According to r²SCAN+rVV10, NaCaNpCl6 (P-31c) has a volume of 28 Å³/atom. According to r2SCAN, GdErO2Se (P3m1) has a volume of 17 Å³/atom. According to r2SCAN, Y6CdSi2S14 (P3) has a volume of 21 Å³/atom. At the r2SCAN level, La12Ni5Al (Immm) shows a volume of 29 Å³/atom. According to r2SCAN, Zr5Ga (Cmmm) has a volume of 22 Å³/atom. At the r2SCAN level, Hf6InGa (P4/mmm) shows a volume of 21 Å³/atom. At the r²SCAN+rVV10 level, AgCu2SnTe4 (I-42m) shows a volume of 29 Å³/atom. According to r2SCAN, Tl2CaOsO6 (C2/m) has a volume of 15 Å³/atom. According to r2SCAN, AgAu (Pmma) has a volume of 17 Å³/atom. According to r2SCAN, Ca8Rh2Ga (Cm) has a volume of 30 Å³/atom. According to r²SCAN+rVV10, P4S3I2 (P-1) has a volume of 29 Å³/atom. Experimentally, it has a volume of 29.18 Å³/atom (diffraction). According to r2SCAN, La8CoRhPt2 (P2/m) has a volume of 32 Å³/atom. At the r2SCAN level, Ta4GeB2As (P-6m2) shows a volume of 15 Å³/atom. According to r2SCAN, NbW3 (Immm) has a volume of 16 Å³/atom. According to r2SCAN, Zr2GaGe (P21/m) has a volume of 19 Å³/atom. At the r2SCAN level, La2MgPtO6 (R-3) shows a volume of 12 Å³/atom. According to r2SCAN, HfZrNi6 (P6_3/mmc) has a volume of 13 Å³/atom. At the r2SCAN level, Fe3Co4 (Cm) shows a volume of 11 Å³/atom. At the r2SCAN level, Ni2RhZn6 (P-3m1) shows a volume of 13 Å³/atom. According to r2SCAN, LaNi2Sn2 (P21/m) has a volume of 20 Å³/atom. At the r2SCAN level, Y6Ru5Cu (Cmmm) shows a volume of 20 Å³/atom. At the r2SCAN level, ThRhAl (P-62m) shows a volume of 21 Å³/atom. According to r²SCAN+U, Ba3CuTi2O8 (C2/m) has a volume of 16 Å³/atom. At the r2SCAN level, Na3PtO4 (P2/c) shows a volume of 12 Å³/atom. According to r²SCAN+U, TbFe3(BO3)4 (P3_121) has a volume of 10 Å³/atom. At the r2SCAN level, Nb14WMo (Cmmm) shows a volume of 18 Å³/atom. At the r²SCAN+rVV10 level, CsTl2NbO4 (Pmn2_1) shows a volume of 23 Å³/atom. At the r²SCAN+rVV10 level, TiGeSe6 (C2/m) shows a volume of 23 Å³/atom. At the r2SCAN level, BaTeF6 (P2_1/c) shows a volume of 16 Å³/atom. Experiment gives BaTeF6 (Fdd2) a volume of 16.11 Å³/atom (diffraction). According to r2SCAN, CaLaPd2Cu2 (P-3m1) has a volume of 21 Å³/atom. At the r2SCAN level, Ta2NbB6 (P6/mmm) shows a volume of 9 Å³/atom. At the r²SCAN+rVV10 level, RbPdPSe4 (I4/mcm) shows a volume of 32 Å³/atom.